Computed values

Q: What does DFT-r2SCAN give for GeSi$_{5}$N$_{8}$ (space group Pm, no. 6) (-3% equibiaxial strain in (010))?
A: The volume is 10.2 Å³/atom.

Q: What does DFT-PBEsol give for NiCu2Al3 (space group P4/mmm)?
A: The density of states within about 0.2 eV of the Fermi level is 0.216 states/eV per atom.

Task: estimate the DFT-PBEsol result for Cu$_{2}$Cd (space group P6$_{3}$/mmc, no. 194) (ε_[11$\bar{2}$0] = -2%, uniaxial).
Answer: calculated band gap 0.00 eV

Q: What does MACE-MPA-0+D3(BJ) (machine-learned potential) give for SnSi3O8 (space group P3m1) (remark: without LO-TO splitting)?
A: The highest zone-center phonon frequency is 1205 cm-1.

Task: estimate the MACE-MPA-0 (machine-learned potential) result for In$_{2}$GaAl$_{3}$As$_{6}$ (space group Cm, no. 8).
Answer: formation energy -0.36 eV/atom

Task: estimate the DFT (LDA) result for TaNbO$_{5}$ (space group Pm, no. 6).
Answer: lattice constant a 3.798 Å, lattice constant c 6.714 Å, density 6.308 g/cm³, β of the conventional cell 106.3 ° and longest distance from O to its first shell of neighbours 2.221 Å

Q: What does DFT-PBEsol give for Fe$_{2}$CoNiB$_{4}$ (space group Pm, no. 6)?
A: The net magnetic moment is 0.13 μB/atom.

Task: estimate the DFT (LDA) result for NiPd (space group P4mm, no. 99).
Answer: density of states within about 0.4 eV of the Fermi level 1.547 states/eV per atom, spin polarisation near the Fermi level -48.70 % and largest spin moment on one atom 0.757 μB

Task: estimate the DFT-PBE result for ZrReFe (space group Amm2).
Answer: largest spin moment on one atom 1.940 μB

Q: What does MACE-MPA-0 (machine-learned potential) give for HfMoCN (space group P3m1, no. 156)?
A: The shear modulus (Hill average) is 94.56 GPa, the Young's modulus (Hill average) is 252.9 GPa, the elastic constant C11 is 432.0 GPa, the elastic constant C12 is 162.8 GPa, the elastic constant C13 is 142.3 GPa and the elastic constant C33 is 585.9 GPa.

Task: estimate the DFT-PBE result for RuMn (space group Pm$\bar{3}$m, no. 221).
Answer: formation energy 0.02 eV/atom

Task: estimate the LAK result for YSi$_{2}$TaO$_{8}$ (space group I$\bar{4}$m2, no. 119).
Answer: hole mass (harmonic mean over directions) 2.487 m_e

Q: What does DFT-PBE give for Mn$_{3}$Fe$_{2}$Ni$_{5}$ (space group P4/mmm, no. 123) (+0.75% equibiaxial strain in (001))?
A: The volume is 12.1 Å³/atom.

Q: What does DFT-r2SCAN give for SnMgSiGeN$_{4}$ (space group Cm, no. 8)?
A: The calculated smallest direct gap is 2.071 eV.

Task: estimate the HSE06@PBE result for cesium oxide (space group R$\bar{3}$m, no. 166) (ε_[1$\bar{1}$00] = -1.5%, uniaxial).
Answer: calculated smallest direct gap 2.328 eV
Measurements on unstrained Cs2O (R-3m) find a smallest direct gap of 2.2 eV (powder, 4.2 K, optical absorption).

Task: estimate the HSE06@PBE result for orthorhombic tridymite (silica) (space group C222$_{1}$, no. 20) (+1.5% equibiaxial strain in (001), other strain components zero).
Answer: calculated smallest direct gap 7.362 eV
When unstrained SiO2 (P42/mnm) is measured, the optical gap is 8.75 eV (single crystal, 290 K, optical absorption threshold).

Task: estimate the SevenNet-0 (machine-learned potential) result for SnGeS$_{3}$Se (space group Ima2, no. 46).
Answer: lowest optical phonon at the zone centre (negative if imaginary) 45.41 cm⁻¹

Task: estimate the DFT-PBEsol result for WC-type molybdenum mononitride (space group P$\bar{6}$m2, no. 187) (-3% equibiaxial strain in (10$\bar{1}$0), other strain components zero).
Answer: density of states within about 0.2 eV of the Fermi level 0.481 states/eV per atom, mean Fermi velocity 6.858 10⁵ m/s, energy relative to the unstrained cell 57.52 meV/atom and mean in-plane stress, positive in tension -33.36 GPa

Q: What does DFT-PBEsol give for Ta2TiC3 (space group P-3m1)?
A: The density of states within about 0.2 eV of the Fermi level is 0.310 states/eV per atom.

Q: What does DFT-PBEsol give for Ga$_{3}$P$_{2}$Sb (space group P3m1, no. 156) (lattice parameters set to In$_{3}$P$_{2}$Sb values)?
A: The lowest optical phonon at the zone centre (negative if imaginary) is 56.26 cm⁻¹.

Task: estimate the B3LYP result for tetragonal perovskite barium titanate (ε_[001] = -4.5%, uniaxial).
Answer: calculated smallest direct gap 3.816 eV
In the lab, unstrained BaTiO3 (tetragonal, P4mm) shows a smallest direct gap of 3.05 eV (single crystal, 298 K, from k^2 extrapolation, optical absorption edge).

Q: What does DFT-PBEsol give for MgMn$_{3}$Te$_{4}$ (space group P$\bar{4}$m2, no. 115)?
A: The lattice constant a is 4.390 Å, the lattice constant c is 12.47 Å, the density is 4.833 g/cm³ and the mean distance to the nearest neighbour is 2.678 Å.

Task: estimate the DFT-PBE result for Pb$_{2}$TiSnO$_{6}$ (space group P4/mmm, no. 123) (remark: doubtful: it includes the strain energy of another functional's geometry).
Answer: formation energy -1.73 eV/atom

Q: What does DFT-PBEsol give for Cd2PtZn (space group P4/mmm) (-1.2% biaxial strain in the (001) plane) (remark: doubtful)?
A: The energy relative to the unstrained cell is 1.987 meV/atom.

Task: estimate the LDA+U result for Ga$_{2}$OTeI$_{2}$ (space group Pmm2, no. 25) (lattice parameters set to Cr$_{2}$OTeI$_{2}$ values).
Answer: density of states within about 0.2 eV of the Fermi level 0.347 states/eV per atom

Q: What does DFT-HSE06 give for SrTiO3 (space group Amm2) (on the lattice of BaTiO3)?
A: The calculated band gap is 3.86 eV.
When unstrained SrTiO3 (perovskite, Pm-3m) is measured, the band gap is 3.25 eV (indirect).

Task: estimate the PBE+D3 result for Al$_{4}$P$_{2}$AsSb (space group Pmm2, no. 25).
Answer: formation energy -0.46 eV/atom

Task: estimate the HSE06@PBE result for Ga$_{2}$AlP$_{3}$ (space group P3m1, no. 156).
Answer: calculated band gap 2.26 eV

Task: estimate the HSE06@PBE result for ideal beta-cristobalite GeO2 (space group Fd-3m) (+2% biaxial strain in the (110) plane).
Answer: calculated smallest direct gap 3.946 eV
As measured, unstrained GeO2 (rutile, P42/mnm) has an optical gap of 5.35 eV (direct-allowed transition).

Q: What does DFT-PBEsol give for Rb$_{2}$SnGeBr$_{6}$ (space group P4/mmm, no. 123) (lattice parameters set to Rb$_{2}$SnGeI$_{6}$ values)?
A: The mean electron effective mass is 0.24 m_e.

Q: What does HSE06@PBE give for ZrSn$_{3}$S$_{8}$ (space group R$\bar{3}$m, no. 166) (ε_[0001] = -1%, uniaxial)?
A: The calculated smallest direct gap is 1.585 eV.

Q: What does DFT-PBEsol give for Ga$_{6}$AlAs$_{7}$ (space group R3m, no. 160) (ε_[1$\bar{1}$00] = +3%, uniaxial)?
A: The calculated band gap is 0.30 eV.